Computed values

C1b MnNiSb; PBEsol; DOS within ~0.2 eV of E_F: 0.253 states/eV per atom; average Fermi velocity: 7.871 10⁵ m/s; spin polarization ratio near the Fermi energy: 95.79 %; largest on-site spin moment: 3.578 μ_B [experimental value: ordered moment = 3.85 μB (half-Heusler, for Mn, spin moment only, XMCD sum rules)]
Y2GaIn2As [Amm2]; LAK; DOS within ~0.2 eV of E_F: 0.294 states/eV per atom
NaSn2 [I4/mmm, tetragonal], using the NaIn2 cell parameters; WC; DOS within ~0.2 eV of E_F: 0.501 states/eV per atom; average Fermi velocity: 9.002 10⁵ m/s
hcp Ti; PBE; DOS within ~0.2 eV of E_F: 1.047 states/eV per atom; average Fermi velocity: 2.784 10⁵ m/s; G_VRH: 36.68 GPa; VRH Young's modulus: 99.50 GPa; stiffness matrix element C11: 159.5 GPa; stiffness matrix element C12: 106.8 GPa [experimental value: shear modulus = 44.8 GPa (polycrystal, annealed), Young's modulus = 116 GPa (hcp, 293 K), C11 = 162.4 GPa (single crystal, 300 K), C12 = 92 GPa (α, hexagonal close-packed, single crystal, 298 K, adiabatic)]
Pb3GeSn2 [Imm2, orthorhombic]; PBEsol; DOS within ~0.2 eV of E_F: 0.194 states/eV per atom
Pd3Ru2PtSi3 [Amm2, orthorhombic], +2% (001) biaxial strain; LAK; DOS within ~0.2 eV of E_F: 0.490 states/eV per atom
ZnHgTe2 [P4/mmm]; PBE; DOS within ~0.2 eV of E_F: 0.459 states/eV per atom; average Fermi velocity: 7.477 10⁵ m/s
Cu6Ir3Pt [P-6m2, hexagonal], +2.4% (0001) biaxial strain; PBEsol; DOS within ~0.2 eV of E_F: 1.005 states/eV per atom; ⟨σ_∥⟩ (tension positive): 9.560 GPa
Au2Bi [P63/mmc, hexagonal]; WC; DOS within ~0.2 eV of E_F: 0.369 states/eV per atom
In5N2As3 [R3m, rhombohedral], uniaxial strain ∥ [0001]: -0.8%; LDA; DOS within ~0.2 eV of E_F: 0.145 states/eV per atom
Zr2HfSnTe8, atomically thin sheet, -1.6% in-plane biaxial strain; LDA (remark: doubtful); DOS within ~0.2 eV of E_F: 0.321 states/eV per atom
Ge3Si2C3 [Pm]; PBE+SOC; DOS within ~0.2 eV of E_F: 0.058 states/eV per atom
H2CoO2 [P-3m1, trigonal], under biaxial strain of +1.6% in the (0001) plane, other dimensions fixed; rev-vdW-DF2 (remark: doubtful: the average over energy may be far from the value at the Fermi level itself, and can even change the other way); DOS within ~0.2 eV of E_F: 0.994 states/eV per atom
NbOSe, atomically thin sheet; PW91; DOS within ~0.2 eV of E_F: 1.210 states/eV per atom
InGaPBi [P3m1, trigonal]; PBE (remark: doubtful); DOS within ~0.2 eV of E_F: 0.284 states/eV per atom
RuRh [C2], -1% biaxial strain in the (010) plane; r2SCAN; DOS within ~0.2 eV of E_F: 0.894 states/eV per atom; energy difference ΔE with respect to the unstrained lattice: 5.721 meV atom⁻¹; ⟨σ_∥⟩ (tension positive): -6.637 GPa
Pt3Fe2Ni [Pmm2, orthorhombic], using the Mn3Fe2Ni cell parameters; PBEsol; DOS within ~0.2 eV of E_F: 1.089 states/eV per atom; spin polarization ratio near the Fermi energy: 28.65 %; largest on-site spin moment: 1.879 μ_B
ZnGeNAs [P3m1, trigonal], pressure: 7.5 GPa; SCAN; DOS within ~0.2 eV of E_F: 0.474 states/eV per atom
Ge7Si [R3, rhombohedral]; LDA; DOS within ~0.2 eV of E_F: 0.170 states/eV per atom
MgAlSi [P4/nmm, tetragonal]; PBEsol; DOS within ~0.2 eV of E_F: 0.346 states/eV per atom
TiCd [P4/nmm, tetragonal]; WC; DOS within ~0.2 eV of E_F: 0.596 states/eV per atom; average Fermi velocity: 3.670 10⁵ m/s
eta2-AlCu [C2/m, monoclinic], under biaxial strain of +2.4% in the (001) plane, other dimensions fixed; PW91; DOS within ~0.2 eV of E_F: 0.212 states/eV per atom
NbSe2 [P63/mmc, hexagonal], pressure: 2 GPa; LDA; DOS within ~0.2 eV of E_F: 0.818 states/eV per atom
YRe2SiC [Cmcm, orthorhombic], pressure: 4 GPa; PW91; DOS within ~0.2 eV of E_F: 0.434 states/eV per atom